First-principles data

barium magnesium tetrafluoride (Cmc2$_1$, no. 36)
functional: HSE06
calculated least direct gap: 9.33 eV
expt.: optical gap 9.5 eV (absorption onset from transmission and excitation spectra)

5H-BaVO$_3$
functional: r2SCAN
calculated least direct gap: 0.12 eV

Ra$_3$CaN$_2$F$_2$ (Cm, no. 8)
functional: HSE06
calculated least direct gap: 1.93 eV

ordered Mg$_{0.5}$Hg$_{0.5}$Te (I$\bar{4}$2d, no. 122)
functional: HSE06
calculated least direct gap: 1.57 eV

Tl2MnSnTe4 (I-42m)
functional: HSE06
calculated least direct gap: 0.95 eV
calculated band gap with spin-orbit coupling: 0.81 eV

Ba3Si6O12N2 (P-3)
functional: HSE06
calculated least direct gap: 6.68 eV

Cs$_3$BAs$_2$ (C2/c, no. 15)
functional: HSE06
calculated least direct gap: 2.39 eV
calculated band gap with spin-orbit coupling: 2.26 eV
expt.: Cs3BAs2 (monoclinic): band gap 1.8 eV (single crystal)

ScAlCO (P6$_3$mc, no. 186)
functional: HSE06
calculated least direct gap: 3.45 eV

CuAl$_3$P$_2$Se$_2$ (P$\bar{4}$m2, no. 115)
functional: HSE06
calculated least direct gap: 1.90 eV

LiSrP (P6$_3$/mmc, no. 194)
functional: r2SCAN+rVV10
calculated least direct gap: 1.85 eV

anti-Ruddlesden-Popper Sr$_4$P$_2$O
functional: HSE06
calculated least direct gap: 1.98 eV
calculated band gap with spin-orbit coupling: 1.90 eV

ordered Hf$_{0.5}$Ti$_{0.5}$O$_2$ (P2$_1$2$_1$2, no. 18)
functional: HSE06
calculated least direct gap: 4.34 eV